Benchmark for SrCdSiS4 (Ama2)

Band gap
- measured: 3.61 eV (orthorhombic layered, powder, UV-vis-NIR diffuse reflectance)
- calculated, DFT (r2SCAN): 3.25 eV
- calculated, hybrid DFT (HSE06): 3.81 eV
- calculated, r²SCAN+rVV10: 3.20 eV
- calculated, DFT-PBE: 2.70 eV